compound; symmetry; case; functional; remark; result; measured
CoAu5; P4/mmm; -; hybrid DFT (HSE06); -; "near-Fermi-level density of states (DOS, window half-width ≈ 0.2 eV) 0.264 states/eV per atom; spin polarization P close to the Fermi level -19.87 %; largest on-site spin moment 2.380 Bohr magnetons"; -
HfTiVS4Te2; Cm; -; PBEsol+DMFT; -; "maximum long-time d-shell magnetic moment in the paramagnetic phase 2.105 Bohr magnetons; largest instantaneous d-shell magnetic moment 2.500 Bohr magnetons"; -
Sc2Zr3Zn2; R3m; (11-20) surface, 4.8 Å film; hybrid DFT (HSE06); doubtful: it includes the strain energy of another functional's geometry; γ_surf 1.50 J m⁻²; -
(001) ScTiP surface; P4/nmm; t_film = 14.1 Å; DFT (r2SCAN); -; work function Φ 2.41 eV; -
K4SnPbSe2Te2; Pm; -; DFT-LDA; -; effective mass of electrons 0.35 m₀; -
Ta5Mo4; I4/mmm; -; PET-OMat-S (machine-learned potential); -; atomic volume 17.0 A^3/atom; -
(11-20) InSn surface; P-6m2; t_film = 14.6 Å; optPBE-vdW; -; near-Fermi-level density of states (DOS, window half-width ≈ 0.2 eV) 0.543 states/eV per atom; -
Mn3Fe4Co; C2/m; -; r²SCAN+rVV10; doubtful: the cell may not be fully relaxed; "near-Fermi-level density of states (DOS, window half-width ≈ 0.4 eV) 0.839 states/eV per atom; spin polarization P close to the Fermi level -45.82 %; largest on-site spin moment 3.517 Bohr magnetons"; -
TiO2-II; -; Te incorporated on the Ti sublattice (Te_Ti), 1 of 8 replaced; DD-RSH-CAM; -; "computed largest gap near E_F 3.022 eV; computed E_LUMO − E_HOMO 3.022 eV"; TiO2 (Pbcn): optical gap = 3.18 eV (nanostructure, roughly, taken as an indirect gap, at an unstated temperature, by EELS and diffuse reflectance, on a nanocrystalline powder)
BaCaAsF; -; (101)-oriented film, thickness ≈ 8 Å, indices referred to the ordered cell; PBEsol+D3; -; electron affinity χ 1.24 eV; -
MnP-type RhSb; -; -; hybrid DFT (HSE06); -; near-Fermi-level density of states (DOS, window half-width ≈ 0.2 eV) 0.296 states/eV per atom; -
LaGaBi2; P6/mmm; Te incorporated on the Bi sublattice (Te_Bi) (next to 4 Bi and 4 La), 1 of 24 replaced; DFT (r2SCAN); -; "lattice parameter a 13.68 angstrom; c lattice constant 4.388 angstrom; average distance from the impurity site to the 8 nearest atoms 3.379 angstrom; relative change in volume per atom -0.196 %"; -
Cs2SrMgBi2; P-4m2; Li incorporated on the Mg sublattice (Li_Mg), 1 of 4 replaced; r²SCAN+D4; -; "net magnetic moment of the simulation cell (spin only) 1 Bohr magnetons; largest on-site spin moment 0.119 Bohr magnetons"; -
SrPdGa2Si; C2; -; HISS; -; atomic volume 19.3 A^3/atom; -
Fe4Pd2Pt3; Fmm2; -; DFT (PBEsol); -; "near-Fermi-level density of states (DOS, window half-width ≈ 0.4 eV) 0.992 states/eV per atom; spin polarization P close to the Fermi level -44.32 %; largest on-site spin moment 2.917 Bohr magnetons"; -
m-GaTe; -; ultrathin sheet, 1L nanosheet; DFT-LDA; -; computed E_g^dir 1.511 eV; GaTe (C2/m): band gap = 1.67 eV (nanostructure, 4 layers, room-temperature photoluminescence peak)
TaSnS4; C2/m; ultrathin sheet, 1L nanosheet; rVV10; -; near-Fermi-level density of states (DOS, window half-width ≈ 0.2 eV) 0.425 states/eV per atom; -
BaSr3Mg2Si4O14; Cm; -; SevenNet-0 (machine-learned potential); -; "VRH shear modulus G 40.43 GPa; isotropic Young's modulus in the Voigt–Reuss–Hill (VRH) scheme 104.2 GPa; maximum zone-centre vibrational frequency of the computational cell 959.4 cm⁻¹; energy of mixing ΔE_mix (reference states: Ba2MgSi2O7 and Sr2MgSi2O7, both in space group P-421m) 1.328 meV atom⁻¹; Poisson's ratio (Hill) 0.289; polycrystalline P-wave velocity 6.055 km s⁻¹"; -
ScAg8Zn2; -; (110) film, about 8 Å thick (on the ordered crystal's own axes); vdW-DF3-opt2; -; work function Φ 4.61 eV; -
K2CoS2; Ibam; Rb substituting for K, 1 in 12; hybrid DFT (HSE06); not the ground state; ΔE_sub 0.09 eV; -
(100) Cs2AgCuBr6 surface; I4/mmm; t_film = 7.4 Å; DFT (PBEsol); -; ionization potential (IP) 6.25 eV; -
(110) Fe3Ge surface; Fm-3m; t_film = 4.0 Å; hybrid DFT (HSE06); -; computed band gap 0.00 eV; -
ThCr2Si2-type LaCo2P2; I4/mmm; Ni substituting for Co, 25% Ni; DFT (PBEsol); -; "lattice parameter a 3.768 angstrom; c lattice constant 10.87 angstrom; average distance from the impurity site to the 4 nearest atoms 2.219 angstrom; relative change in volume per atom 0.425 %"; -
Ag3TaSe2Te2; Cmm2; -; hybrid DFT (HSE06); -; "computed largest gap near E_F 2.062 eV; computed E_LUMO − E_HOMO 2.062 eV"; -
Zr2Se3Te; C2/m; ultrathin sheet, 1L nanosheet; rVV10; -; near-Fermi-level density of states (DOS, window half-width ≈ 0.2 eV) 0.150 states/eV per atom; -
V8Pd; I4/mmm; -; PET-OMat-S (machine-learned potential); -; "c44 43.74 GPa; maximum zone-centre vibrational frequency of the computational cell 299.2 cm⁻¹; Poisson's ratio (Hill) 0.372; polycrystalline P-wave velocity 5.911 km s⁻¹; transverse acoustic velocity v_T in polycrystalline form 2.669 km s⁻¹; elastic Debye temperature θ_D 375.2 K"; -
(11-20) InGa4Bi surface; P6/mmm; t_film = 4.7 Å; PBEsol+D3; doubtful: it includes the strain energy of another functional's geometry; γ_surf 0.69 J m⁻²; -
Pd3AuZn4; P4/mmm; -; hybrid DFT (HSE06); -; near-Fermi-level density of states (DOS, window half-width ≈ 0.2 eV) 0.202 states/eV per atom; -
Mn3CuAl4; P4/mmm; neutral Mn antisite on the Cu site (Mn_Cu), supercell of 32 atoms; DFT (r2SCAN); -; "near-Fermi-level density of states (DOS, window half-width ≈ 0.4 eV) 0.502 states/eV per atom; spin polarization P close to the Fermi level -29.94 %; net magnetic moment of the simulation cell (spin only) 35.55 Bohr magnetons; largest on-site spin moment 2.993 Bohr magnetons"; -
Mg2Ru2Sn; -; (100) film, about 10 Å thick (on the ordered crystal's own axes); HISS; doubtful: the cells may be in different spin or electronic states, so their differences needn't come from the stated change; work function Φ 3.71 eV; -
NbSn2S4Se2; C2/m; -; OFR2; -; computed band gap 0.00 eV; -
AlGaBi2O8; Immm; -; DFT (PBEsol); -; compression modulus 175 GPa; -